With HSEsol, Reuss's bound, as under hydrostatic pressure, we obtain for orthorhombic dinickel silicide a bulk modulus of 201 GPa. In experiments on it, the bulk modulus is 147 GPa (orthorhombic Pbnm, x-ray diffraction).
Calculations on Nd2Ti2O7 [P21] with HSE06+D3 (remark: of the electrons alone, at long wavelengths) yield a refractive index of 2.17 and a birefringence of 0.0929.
With r2SCAN meta-GGA, we obtain for OsCa3LiO6 [R-3c] (remark: in its own antiferromagnetic order) a magnetic moment of 0.0 μB/atom.
Calculations on barium zinc fluoride [Cmc2_1] with PBEsol, Reuss's bound, as under hydrostatic pressure yield a bulk modulus of 57 GPa.
With revPBE, we obtain for orthorhombic holmium orthoferrite (remark: of the electrons alone, at long wavelengths) a refractive index of 3.22 and a birefringence of 0.178. When it is measured, the size of the birefringence is 0.042 (orthorhombic perovskite, at 633 nm).
Calculations on cubanite (CuFe2S3) [Pnma] with BEEF-vdW yield a formation energy of -0.4 eV/atom.
Calculations on Eu [Im-3m] with vdW-DF2 yield a spin moment of Eu of 7.03 μB. In the lab, Eu (bcc, Im-3m) shows an ordered moment of 5.9 μB (for Eu, neutron diffraction).
With r2SCAN0, we obtain for CsMnBr3 [P63/mmc] a formation energy of -1.8 eV/atom.
With vdW-DF-cx, we obtain for lillianite (Bi2Pb3S6) a lattice constant a of 4.075 Å, a lattice constant b of 13.356 Å and a lattice constant c of 20.605 Å. When it is measured, a = 4.09, b = 13.58, c = 20.51 Å (diffraction, on the paper's own axes).
With PBE0, we obtain for cubic spinel cadmium chromite a theoretical least direct gap of 4.93 eV.
With rVV10, we obtain for chalcopyrite silver gallium telluride a lattice constant a of 6.446 Å and a lattice constant c of 12.359 Å. When it is measured, a = 6.288, c = 11.949 Å (chalcopyrite).
With r2SCAN+D4, we obtain for Laves phase Bi2Rb a lattice constant a of 9.586 Å. In experiments on it, a = 9.601 Å (C15 Cu2Mg type).